Computed values

With evGW0 from r2SCAN, we obtain for ordered Mg0.75Zn0.25O (Pm-3m) a minimum direct band gap (evGW0) of 6.71 eV.

Calculations on a (114)-oriented surface of Mg3MnTe4 (P-4m2) with r2SCAN yield a surface formation energy of 0.39 J m-2.

With r2SCAN+rVV10, we obtain for LiInS2 (Pna21) a volume of 22.5 Å³/atom. Experiment gives LiInS2 (Pna21) a volume of 22.43 Å³/atom (diffraction).

With r2SCAN, we obtain for CuTaS3 (Pnma) an a-axis lattice thermal conductivity at 300 K (r2SCAN, phonon BTE) of 3.82 W/mK, a κph(300 K) parallel to b from the Peierls–Boltzmann equation at the r²SCAN level of 15.08 W/mK, a κL,c(300 K) from DFT (r2SCAN) + phonon BTE of 3.95 W/mK, a MFP below which phonons contribute 50% of κ_lat at 300 K (r²SCAN, BTE) of 97.3 nm, an isotope-pure κph at T = 300 K, averaged over directions (BTE, r2SCAN) of 7.65 W/mK and a 4-phonon to total scattering rate ratio for heat-carrying modes (phonon BTE, r2SCAN, 300 K) of 5.6 %.